DFT results

crystal & symmetry & system & method & remark & result & lab value \\
\hline
B2 NiAl & Pm-3m & - & LDA & - & DOS within ~0.4 eV of E$_{F}$ 0.425 states/eV per atom & - \\
CdZn$_{2}$S$_{3}$ (11$\bar{2}$0) & No. 160 & slab thickness = 7.8 Å & HSE06 & - & computed smallest valence-to-conduction band gap at the same k-point 3.282 eV & - \\
CBiO$_{3}$ & No. 166 & 2D slab, 2-layer slab & SevenNet-l3i5+D3(BJ) (machine-learned potential) & - & energy of cleavage 0.47 J m-2 & - \\
half-Heusler ScNiSb (110) & - & slab thickness = 12.8 Å & LDA & - & electron affinity (EA) 3.67 eV & - \\
Ge$_{6}$C & No. 12 & $\mathrm{Sb_{Ge}}$ (site 5 of 6), 1 out of 24 & SOGGA & doubtful: it includes the strain energy of another functional's geometry & energy of substitution 0.79 eV & - \\
Ta2NbMo5 & I4/mmm & (100) surface, 6.7 Å film & HSE06 & - & WF 4.72 eV & - \\
ε-iron monosilicide & - & - & HSE06 & - & computed widest band gap in the vicinity of the Fermi level 1.479 eV; computed electronic gap between occupied and empty levels 1.479 eV & band gap = 0.06 eV (electrical transport) \\
Cd3Hg2Zn3S8 & P3m1 & - & HSE06 & - & computed widest band gap in the vicinity of the Fermi level 1.583 eV; computed electronic gap between occupied and empty levels 1.583 eV & - \\
Ga3AlNAs3 & Pmm2 & neutral Ga-on-Al antisite, 32-atom cell, from the pure elements & SevenNet-0+D3(BJ) (machine-learned potential) & - & ΔE$_{f}$ 0.93 eV & - \\
Sr$_{4}$Ag (010) & No. 43 & slab thickness = 7.5 Å & HSE06 & - & computed bandgap energy 0.00 eV & - \\
Rb$_{2}$SrSnTe$_{4}$ (100) & No. 121 & slab thickness = 13.0 Å & EV93 & - & electron affinity (EA) 3.40 eV & - \\
K$_{2}$H$_{2}$VOF$_{5}$ & No. 15 & $\mathrm{Va_{V}}^{0}$, simulation box of 44 atoms & HSE06 & - & computed widest band gap in the vicinity of the Fermi level 3.017 eV; computed electronic gap between occupied and empty levels 3.017 eV; net spin magnetisation per cell 3 μ_B; maximum site-projected spin moment 0.831 μ_B & - \\
half-Heusler MgPtSn & - & $\mathrm{Pt_{Sn}}^{0}$, simulation box of 24 atoms & MS2 & - & DOS within ~0.4 eV of E$_{F}$ 0.445 states/eV per atom & - \\
IrInO$_{4}$ & No. 109 & $\mathrm{Va_{Ir}}^{0}$, simulation box of 24 atoms & TM & - & DOS within ~0.4 eV of E$_{F}$ 0.549 states/eV per atom & - \\
HfPb5O8 & Cccm & close pair & PET-OMat-S (machine-learned potential) & - & pairwise interaction energy ΔE$_{int}$ (positive = repulsive) -0.342 eV & - \\
Ir$_{12}$NiRu$_{3}$ & No. 71 & - & PET-OMat-S (machine-learned potential) & - & E$_{form}$ -0.02 eV atom⁻¹ & - \\
Nb$_{2}$WAlC$_{2}$ & No. 186 & $\mathrm{Va_{C}}^{0}$ (next to 3 Nb and 3 W), simulation box of 48 atoms & r2SCAN+SOC & - & DOS within ~0.4 eV of E$_{F}$ 0.358 states/eV per atom & - \\
Be3ZnCd2Se3Te3 & P31m & (10-10) surface, 18.3 Å film & TM & - & E$_{vac}$ − E$_{VBM}$ 5.37 eV & - \\
niggliite (PtSn) & - & - & r2SCAN & - & cell parameter a 4.135 Å; lattice parameter c 5.479 Å & a = 4.103, c = 5.428 Å (diffraction) \\
SnGe$_{5}$ & No. 11 & - & HSE06 & - & DOS within ~0.4 eV of E$_{F}$ 0.032 states/eV per atom & - \\
YInSe3 & R-3 & neutral Se vacancy, 30-atom cell, from the pure elements & r2SCAN & - & ΔE$_{f}$ 2.47 eV & - \\
ZrNiSi (11$\bar{2}$0) & No. 186 & slab thickness = 8.0 Å & v2-sregTM & - & DOS within ~0.2 eV of E$_{F}$ 0.571 states/eV per atom & - \\
Ba$_{2}$AgB$_{2}$O$_{6}$ & No. 12 & $\mathrm{C_{B}}$, 1 out of 6 & HISS & doubtful: the average over energy may be far from the value at the Fermi level itself, and can even change the other way & DOS within ~0.4 eV of E$_{F}$ 0.090 states/eV per atom & - \\
Y$_{2}$IrNi (110) & No. 225 & slab thickness = 4.8 Å & MACE-MPA-0 (machine-learned potential) & - & γ$_{surf}$ 0.95 J m-2 & - \\